Calculations on orthorhombic YCl₂F (Immm, no. 71) with r2SCAN+rVV10 yield an electron mass (along a) of 0.49 m_e, an electron mass (along c) of 0.82 m_e and an electron mass (along b) of 3.1 m_e.
Calculations on rhombohedral Tl₄Y₃BiS₈ (R3̄m, no. 166) with r2SCAN with spin–orbit coupling yield a valence spin splitting of 0.00 meV, a valence spin splitting coefficient α of 0.00 eV Å, a conduction spin splitting of 0.00 meV and a conduction spin splitting coefficient α of 0.00 eV Å.
Calculations on monoclinic IrPd₈Pt₂ (C2/m, no. 12) with r²SCAN yield a mean Bader charge (Ir) of -0.01 e, a mean Bader charge (Pd) of 0.05 e and a mean Bader charge (Pt) of -0.18 e.
Calculations on cubic MgMnNiRh (F4̄3m, no. 216) with r²SCAN yield a magnetisation of 0.98 T and a spin polarisation at Fermi level of -12 %.
With r²SCAN, we obtain for brannerite-type MgV₂O₆ (C2/m, no. 12) a volume of 11 Å³/atom. In experiments on MgV2O6 (C2/m), the volume is 11.28 Å³/atom (diffraction).
Calculations on orthorhombic LaRh₂In₄ (Pnma, no. 62) with r²SCAN yield an electrons per atom (filled shells, In 5s) of 1.1, a band centre from the Fermi level (filled shells, In 5s) of -5.61 eV, an electrons per atom (filled shells, In 5p) of 1.9 and a band centre from the Fermi level (filled shells, In 5p) of -2.80 eV.
Calculations on tetragonal Fr₅AgO₂Se (P4/mmm, no. 123) with r2SCAN+rVV10 yield a formation energy of -1.1 eV/atom.
Calculations on hexagonal HfNiP (P6₃/mmc, no. 194) with r²SCAN yield a reflectance (450 nm) of 42 %, a reflectance (550 nm) of 41 %, a reflectance (633 nm) of 42 % and a reflectance (650 nm) of 42 %.
With r²SCAN, we obtain for Y3Mg2In4 (C2/m) an elastic constant (C44) of 46.8 GPa, an elastic constant (C55) of 31.5 GPa, an elastic constant (C66) of 47.0 GPa, an elastic constant (C15) of -5.8 GPa, an elastic constant (C25) of 3.4 GPa and an elastic constant (C35) of -13.5 GPa.
Calculations on tetragonal Pd₂NbIn (P4/mmm, no. 123) with r²SCAN yield a colour CIELAB (L*) of 75, a colour CIELAB (a*) of 6, a colour CIELAB (b*) of 3 and a colour CIELAB (C*) of 6.
Calculations on cubic SnWO₄ with r2SCAN shifted to the HSE06 gap yield an onset of direct absorption at 10 per μm of 4.74 eV, a direct absorption at 589 nm of 0.00 per μm and an efficiency of an ideal solar cell 0.5 μm thick by direct absorption of 0.0 %.
Calculations on rhombohedral Ba₂Pd₆InSi (R3̄m, no. 166) with r²SCAN yield an electrons per atom (filled shells, In 5p) of 2.4, a band centre from the Fermi level (filled shells, In 5p) of -2.35 eV, an electrons per atom (filled shells, Si 3p) of 2.9 and a band centre from the Fermi level (filled shells, Si 3p) of -3.51 eV.